{"formula": "ordered Mn3Ge0.5Si0.5", "sg": "#123", "xc": "LDA", "remark": "not the ground state", "total magnetic moment per atom [Bohr magnetons per atom]": 1.20}
{"formula": "ordered GaAs0.5Sb0.5", "sg": "#156", "case": "+1% equibiaxial strain in (0001)", "xc": "PET-OMAD-S (machine-learned potential)", "elastic strain energy [meV atom⁻¹]": 1.823, "average in-plane stress (σ_xx + σ_yy)/2 (tensile > 0) [GPa]": 1.142}
{"formula": "GdRu4Ga8", "sg": "#139", "case": "+3% equibiaxial strain in (001)", "xc": "PET-OMat-S (machine-learned potential)", "average volume per atom [A^3/atom]": 16.7}
{"formula": "ordered InP0.5As0.5", "sg": "#115", "xc": "PW91", "total energy with respect to the R-3m structure [meV atom⁻¹]": -216.4}
{"formula": "cubic HfO2", "sg": "#225", "xc": "PBEsol", "compression modulus [GPa]": 272, "expt.": "HfO2 (PbCl2 type, Pnma): bulk modulus 340 GPa"}
{"formula": "Pb2BiPS6", "sg": "#12", "xc": "PBEsol", "remark": "doubtful: the average over energy may be far from the value at the Fermi level itself, and can even change the other way", "near-Fermi-level density of states (DOS, window half-width ≈ 0.2 eV) [states/eV per atom]": 0.261}
{"formula": "CoCu", "sg": "#194", "xc": "SevenNet-0 (machine-learned potential)", "ΔH_f [eV atom⁻¹]": 0.13}
{"formula": "Ga2AlAs3", "sg": "#44", "case": "-0.8% uniaxial strain parallel to [010]", "xc": "PBE", "average volume per atom [A^3/atom]": 23.6}
{"formula": "TiNbCo4", "sg": "Pmma", "case": "+2.4% biaxial strain in the (010) plane", "xc": "r²SCAN+rVV10", "remark": "doubtful", "near-Fermi-level density of states (DOS, window half-width ≈ 0.4 eV) [states/eV per atom]": 1.145, "DOS spin polarization near E_F [%]": -8.78, "highest spin magnetic moment among all atomic sites [μ_B]": 1.489}
{"formula": "Mg2Cd3O5", "sg": "R3m", "xc": "PBEsol", "calculated direct band gap [eV]": 0.297}
{"formula": "InGa3TeSe3", "sg": "P3m1", "xc": "r²SCAN+D3(BJ)-ATM", "remark": "doubtful", "one-third of the trace of the high-frequency dielectric tensor": 7.447}
{"formula": "MgZn2O3", "sg": "#119", "case": "-2.4% equibiaxial strain in (001)", "xc": "rigid-ion Morse (force field)", "average volume per atom [A^3/atom]": 11.7}
{"formula": "R8 Ge", "case": "-1.5% equibiaxial strain in (11-20)", "xc": "Tersoff (force field)", "average volume per atom [A^3/atom]": 20.3, "expt.": "unstrained Ge (Fd-3m): volume 22.64 Å³/atom (298 K, diffraction)"}
{"formula": "AgCu", "sg": "#123", "case": "ε = +3% along [001], all other strain components zero", "xc": "PBEsol", "remark": "doubtful: the k-mesh, or the interpolation on it, may be too coarse", "elastic strain energy [meV atom⁻¹]": 3.972, "tension-positive uniaxial stress [GPa]": 4.536}
{"formula": "Ba2SnS4", "sg": "#40", "xc": "PBEsol", "calculated direct band gap [eV]": 2.347}
{"formula": "ordered Si0.5Ge0.5", "sg": "#156", "xc": "SevenNet-0 (machine-learned potential)", "remark": "without LO-TO splitting", "highest optical phonon frequency at Γ [cm⁻¹]": 368, "expt.": "Si0.5Ge0.5 (diamond-type random alloy, Fd-3m): highest zone-centre phonon 490 cm⁻¹ (film, 300 K, Raman scattering)"}
{"formula": "C", "sg": "#166", "case": "(0001)-plane biaxial strain: -3%, cell clamped out of plane", "xc": "rev-vdW-DF2", "nearest-neighbor distance averaged over all atoms [angstrom]": 1.381, "shortest C nearest-neighbour distance [angstrom]": 1.381, "longest C–neighbour distance in the first coordination sphere [angstrom]": 1.381}
{"formula": "TiSi2NbC4", "sg": "P3m1", "case": "-2.4% biaxial strain in the (0001) plane", "xc": "PET-OMAD-S (machine-learned potential)", "average volume per atom [A^3/atom]": 11.5}
{"formula": "ordered InTe0.5Se0.5", "case": "2D form, uniaxial ΔL/L_0 = -2% along the in-plane direction orthogonal to a shortest lattice vector", "xc": "LDA", "remark": "doubtful", "electron affinity χ [eV]": 4.26}
{"formula": "AgAuF4", "sg": "#140", "case": "+2% equibiaxial strain in (001)", "xc": "PBEsol", "calculated direct band gap [eV]": 0.787}
{"formula": "Pt2MnGa", "sg": "#225", "case": "in the Co2MnGa lattice", "xc": "r2SCAN", "highest spin magnetic moment among all atomic sites [μ_B]": 3.519}
{"formula": "Ti2NbN3", "sg": "#12", "case": "(001)-plane biaxial strain: -3%, cell clamped out of plane", "xc": "PBEsol", "nearest-neighbor distance averaged over all atoms [angstrom]": 2.067, "shortest Ti nearest-neighbour distance [angstrom]": 2.044, "longest Ti–neighbour distance in the first coordination sphere [angstrom]": 2.095}
{"formula": "MnP-type PtSi", "case": "at 3 GPa", "xc": "PBEsol", "longest Si–neighbour distance in the first coordination sphere [angstrom]": 2.837, "volume change [%]": -1.457}
{"formula": "wurtzite InAs", "sg": "P63mc", "xc": "MACE-MPA-0 (machine-learned potential)", "elastic stiffness constant C44 [GPa]": 19.78, "Voigt-Reuss-Hill Poisson ratio ν_VRH": 0.315, "hardness (Vickers, empirical estimate) [GPa]": 3.359, "longitudinal wave speed c_L in a polycrystal [km s⁻¹]": 3.942, "transverse elastic wave velocity in the polycrystal [km s⁻¹]": 2.049, "Debye temperature Θ_D from the average sound velocity [K]": 220.4, "expt.": "InAs (F-43m): Poisson's ratio 0.282 (isotropic average of measured elastic constants), Vickers hardness 3 GPa, longitudinal speed of sound 4.2 km/s, transverse speed of sound 2.35 km/s; InAs (sphalerite, F-43m): Debye temperature 249 K"}
{"formula": "Sc2Ge2S5", "sg": "#164", "xc": "rev-vdW-DF2", "average volume per atom [A^3/atom]": 20.6}
{"formula": "Cu3Zn", "sg": "Pmmm", "xc": "PBEsol", "calculated energy gap [eV]": 0.00}
{"formula": "CaAl2Si2-type BaCd2As2", "xc": "PET-OMAD-S (machine-learned potential)", "lowest optical-branch frequency at the BZ center (negative for an imaginary mode) [cm⁻¹]": 56.11}
{"formula": "Cs2SiP2", "sg": "#72", "case": "-1.5% uniaxial strain parallel to [010]", "xc": "PBEsol", "electron band mass [m₀]": 0.55}
{"formula": "NbAg", "sg": "P63/mmc", "xc": "PBE", "near-Fermi-level density of states (DOS, window half-width ≈ 0.2 eV) [states/eV per atom]": 1.098, "average band velocity magnitude at E_F [10⁵ m/s]": 2.426}
{"formula": "ordered Sn0.5Ge0.5HfO4", "sg": "#35", "case": "at 2 GPa", "xc": "PBE", "hole effective mass (harmonic mean over directions) [m₀]": 1.883}
{"formula": "KLi2MnO3", "sg": "#63", "xc": "PBE+U", "calculated band gap on the k-point mesh, which may exceed the true gap (0 if below 0.1 eV) [eV]": 1.03}
{"formula": "K2V5O13", "sg": "I4mm", "xc": "PBE+U", "total magnetic moment per atom [Bohr magnetons per atom]": 0.05}